DFT results

With rVV10, we obtain for monoclinic C31H19N3 [Cc] (-1% biaxial strain parallel to (001)) an average volume per atom of 9.9 Å³ per atom. Measurements on unstrained C31H19N3 (Cc) find a volume of 10.31 Å³/atom (102 K, diffraction).
With WC, we obtain for platinum an average volume per atom of 15.2 Å³ per atom. In the lab, it shows a volume of 15.09 Å³/atom (diffraction).